First-principles data

Calculations on RbBePaSe4 in P21/m with r2SCAN+rVV10 yield a mean atomic volume of 26.4 Å³ per atom. With r²SCAN, we obtain for orthorhombic Ag14AlAu in Amm2, No. 38 a mean atomic volume of 17.1 Å³ per atom. Calculations on SnOF2 in Pca21 with r2SCAN+rVV10 yield a mean atomic volume of 12.5 Å³ per atom. Experimentally, O12Sc2Se3 (P21/c) has a volume of 15.02 Å³/atom (diffraction). With r²SCAN, we obtain for monoclinic O12Sc2Se3 in P2_1/c, No. 14 a mean atomic volume of 15.1 Å³ per atom. With r²SCAN, we obtain for monoclinic Hf3Pd2Rh2 in C2/m, No. 12 a mean atomic volume of 17.1 Å³ per atom. With r2SCAN+rVV10, we obtain for monoclinic NbRbS6 in Cc, No. 9 a mean atomic volume of 25.1 Å³ per atom. As measured, Ca4O(PO4)2 (P21) has a volume of 13.29 Å³/atom (diffraction). Calculations on Ca4O(PO4)2 in P21 with r²SCAN yield a mean atomic volume of 13.1 Å³ per atom. With r2SCAN+rVV10, we obtain for BiInSn2Br8 in P-1 a mean atomic volume of 35.7 Å³ per atom. Calculations on rhombohedral Ba12Ca6Sr in R-3, No. 148 with r²SCAN yield a mean atomic volume of 60.3 Å³ per atom. With r²SCAN, we obtain for tetragonal CuNbNiRh in I-4m2, No. 119 a mean atomic volume of 13.3 Å³ per atom. With r²SCAN, we obtain for tetragonal Cs2O4PbZn in I-4, No. 82 a mean atomic volume of 20.2 Å³ per atom. With r2SCAN+U, we obtain for Co2MnTi3(PO4)6 in P1 a mean atomic volume of 12.2 Å³ per atom. Calculations on tetragonal PbTe3 in I4/mmm, No. 139 with r2SCAN+rVV10 yield a mean atomic volume of 32.9 Å³ per atom. Calculations on tetragonal AuBi4Pd5 in I4, No. 79 with r²SCAN yield a mean atomic volume of 20.9 Å³ per atom. Calculations on rhombohedral HgSe2Zr in R-3m, No. 166 with r2SCAN+rVV10 yield a mean atomic volume of 26.9 Å³ per atom. Calculations on monoclinic AsLa2Pt6 in C2/m, No. 12 with r²SCAN yield a mean atomic volume of 19.2 Å³ per atom. With r²SCAN, we obtain for triclinic BiInO8Ta2 in P-1, No. 2 a mean atomic volume of 12.8 Å³ per atom. With r²SCAN, we obtain for tetragonal Dy2Ge2Mg in P4/mbm, No. 127 a mean atomic volume of 22.1 Å³ per atom. Calculations on rhombohedral HgO3Pb3 in R-3, No. 148 with r2SCAN+rVV10 yield a mean atomic volume of 23.6 Å³ per atom. Calculations on monoclinic CaGe2IrLa in C2/m, No. 12 with r²SCAN yield a mean atomic volume of 22.8 Å³ per atom. With r²SCAN, we obtain for monoclinic IrO6Sr2Y in P2_1/c, No. 14 a mean atomic volume of 13.7 Å³ per atom. Calculations on LiSmS2 in R-3m with r²SCAN yield a mean atomic volume of 21.5 Å³ per atom. With r2SCAN+rVV10, we obtain for tetragonal BaK8Se6 in I-42m, No. 121 a mean atomic volume of 31.3 Å³ per atom. Calculations on cubic CdLi2Sn in Fm-3m, No. 225 with r²SCAN yield a mean atomic volume of 18.6 Å³ per atom.